| Formula | Space group | Case | Method | Result | measured |
|---|---|---|---|---|---|
| RuTa | P4/nmm | - | DFT (LDA) | DOS within ~0.2 eV of E_F 0.889 states/eV per atom; mean Fermi velocity ⟨v_F⟩ 3.202 10⁵ m/s | - |
| Cu₂ZnMg₂O₅ | Imm2 | - | r²SCAN+rVV10 | DOS within ~0.2 eV of E_F 0.228 states/eV per atom; spin polarization ratio near the Fermi energy -99.00 %; maximum local spin moment 0.647 μB | - |
| AuLa₂Ba | P4mm | - | DFT-HSE06 | DOS within ~0.2 eV of E_F 1.214 states/eV per atom; mean Fermi velocity ⟨v_F⟩ 2.552 10⁵ m/s; Hill shear modulus 12.94 GPa; Young's modulus (Voigt–Reuss–Hill average) 33.22 GPa; elastic stiffness coefficient c11 51.24 GPa; elastic stiffness coefficient c12 14.00 GPa | - |
| PbLu₂I₂ | R3̄m | ε_biax = -2.25% in the (0001) plane, all other strains zero | BEEF-vdW | DOS within ~0.2 eV of E_F 0.168 states/eV per atom; strain-induced change in total energy 8.079 meV atom⁻¹; average in-plane stress (tensile positive) -1.414 GPa | - |
| Zr₄CN₃ | R3̄m | under 6 GPa pressure | r²SCAN+SOC | DOS within ~0.2 eV of E_F 0.289 states/eV per atom | - |
| CoPdO₂ delafossite | - | under +3.6% shear between [112̄0] and [0001] | DFT-PBEsol | DOS within ~0.2 eV of E_F 0.192 states/eV per atom; mean Fermi velocity ⟨v_F⟩ 4.432 10⁵ m/s; orientationally averaged unscreened plasma frequency 3.547 eV; mean ρ_0 × λ over crystal directions 22.59 10⁻¹⁶ Ω m²; strain-induced change in total energy 2.528 meV atom⁻¹; shearing stress 2.232 GPa | CoPdO2 (R-3m): plasma energy = 0.285 eV (along c, at room temperature, from a fit to reflectance spectra, on a single crystal) |
| InCu₃ | Pm3̄m | - | DFT-r2SCAN | DOS within ~0.2 eV of E_F 0.279 states/eV per atom; mean Fermi velocity ⟨v_F⟩ 11.81 10⁵ m/s; Hill shear modulus 40.47 GPa; Young's modulus (Voigt–Reuss–Hill average) 110.0 GPa; elastic stiffness coefficient c11 152.5 GPa; elastic stiffness coefficient c12 118.4 GPa | - |
| HfRuCu4 | F-43m | - | WC | DOS within ~0.2 eV of E_F 0.936 states/eV per atom | - |
| Mg6AuZn | I4/mmm | - | DFT-r2SCAN | DOS within ~0.2 eV of E_F 0.349 states/eV per atom | - |
| In₂NBi | P4/nmm | - | DFT-r2SCAN | DOS within ~0.2 eV of E_F 0.391 states/eV per atom | - |
| MAX-phase V₂CGe | - | under +3.38% shear between [11̄00] and [112̄0] | DFT-PBEsol | DOS within ~0.2 eV of E_F 0.646 states/eV per atom; strain-induced change in total energy 4.076 meV atom⁻¹; shearing stress 3.277 GPa | - |
| WTiGe | I4mm | - | DFT-r2SCAN | DOS within ~0.2 eV of E_F 0.399 states/eV per atom; mean Fermi velocity ⟨v_F⟩ 3.459 10⁵ m/s; orientationally averaged unscreened plasma frequency 3.181 eV; free-carrier plasma energy in the ab plane 2.916 eV; ħω_p,c 3.653 eV; mean ρ_0 × λ over crystal directions 19.68 10⁻¹⁶ Ω m² | - |